When SnS₂(0001)/TiO₂(101) (I4₁/amd) is calculated with r²SCAN+rVV10, the work of separation W_sep is 0.262 J/m2, the shortest film–substrate distance is 2.95 Å and the interfacial dipole shift is -0.0571 eV. We ran r²SCAN+rVV10 on ScAlO₃(100)/AlAs(110) and found that its work of separation W_sep is 0.761 J/m2, its shortest film–substrate distance is 1.81 Å and its interfacial dipole shift is -1.17 eV. When LaReN2 (P4/mmm) is calculated with r2SCAN, the incompressibility is 196 GPa. We ran r²SCAN+rVV10 on Pm-3m LaPb3(100) on Fm-3m MgO(100) (remark: this method failed a lab check: work of separation) and found that its work of separation W_sep is 0.549 J/m2. We ran r²SCAN+rVV10 on Cr(110) bonded to MoC(101̄1) and found that its work of separation W_sep is 3.95 J/m2, its work of adhesion Wad (at most 2γ_metal) is 3.95 J/m2, its equilibrium contact angle is 74.9 ° and its equilibrium interfacial distance d0 is 2.01 Å. We ran r²SCAN+rVV10 on Fm-3m KCl(100) on R-3m RbLaO2(0001) and found that its work of separation W_sep is 0.137 J/m2, its shortest film–substrate distance is 3.36 Å and its interfacial dipole shift is 0.00919 eV. We ran r²SCAN+rVV10 on Ta₆CN₂ (Pbcn) and found that its magnetic moment is 0.00 Bohr magnetons per atom. When Ba₃GeO(010)/SiS₂(010) is calculated with r²SCAN+rVV10, the work of separation W_sep is 0.374 J/m2, the shortest film–substrate distance is 3.27 Å and the interfacial dipole shift is -1.54 eV. When Cmcm TiSi2(010) on F-43m BAs(110) is calculated with r²SCAN+rVV10 (remark: this method failed a lab check: work of separation), the work of separation W_sep is 2.19 J/m2. We ran r²SCAN+rVV10 on P4/mmm MnIr(110) on F-43m BN(110) (remark: this method failed a lab check: work of separation) and found that its work of separation W_sep is 2.24 J/m2. When TiV₃Os₃C₂ (P6₃mc) is calculated with r2SCAN, the magnetic moment is 0.00 Bohr magnetons per atom. When PbO (2L) is calculated with r²SCAN+rVV10 (remark: this method failed a lab check: normal stiffness), the normal traction–separation stiffness is 44.7 GPa/nm. When BaF₂(110)/LaTaO₄(001) is calculated with r²SCAN+rVV10, the work of separation W_sep is 0.839 J/m2, the shortest film–substrate distance is 2.09 Å and the interfacial dipole shift is -1.76 eV. We ran r²SCAN with HSE06 band edges on the SiO₂–Al₃Ba interface (remark: a learned potential made the glass; doubtful) and found that its p-type SBH is 6.27 eV. When Ta₈Ge (I4/mmm) is calculated with r2SCAN, the density ρ is 15.84 g cm⁻³, the formation energy ΔEcp relative to the most competing phases is 80 meV per atom, the atomisation energy per atom is 7.57 eV per atom and the DOS at EF is 0.78 per eV per atom. We ran r²SCAN+rVV10 with HSE06 band edges on Fm-3m NaF(100) on I41/amd ScVO4(110) and found that its valence band step from ScVO₄ to NaF is -2.03 eV and its conduction band step from ScVO₄ to NaF is 2.67 eV. When TiN(001) bonded to Ta₂O₅(111) is calculated with r²SCAN+rVV10, the equilibrium interfacial distance d0 is 1.88 Å. We ran r2SCAN on Ho4Pt9Al24 (P-1) and found that its energy released on reaction with solid magnesium is 0.00 eV per Mg atom and its weight gain in the first step of magnesium uptake is 0.0 %. We ran r2SCAN on Sc2Ti2Cu2O (I4/mmm) and found that its incompressibility is 126 GPa. We ran r²SCAN+rVV10 on hexagonal NbN(101̄2)/CaSe(100) (remark: this method failed a lab check: work of separation) and found that its work of separation W_sep is 1.75 J/m2. We ran a dielectric-dependent hybrid + spin-orbit coupling on the interface of PbTiO₃ with NaSbO₃ on a (001) CaTiO₃ substrate and found that its valence band step from NaSbO₃ to PbTiO₃ is 2.42 eV, its theoretical band gap of PbTiO₃ is 2.16 eV and its theoretical band gap of NaSbO₃ is 3.93 eV. When Al(110)/CeO₂(110), lattice match 3 is calculated with r²SCAN+rVV10, the shortest film–substrate distance is 1.80 Å and the interfacial dipole shift is 0.654 eV. When a bilayer with PtSe₂ on top of ZrS₂ is calculated with r²SCAN+rVV10, the binding energy Eb is 14.4 meV/Å^2, the interlayer distance d is 3.36 Å and the dipole-induced potential step at the interface is -0.100 eV. We ran r2SCAN on NaSi₂N₃ (P3₁) and found that its cell volume per atom is 10.5 Å³ per atom. Measurements on NaSi2N3 (Cmc21) find a volume of 10.59 Å³/atom (293 K, diffraction).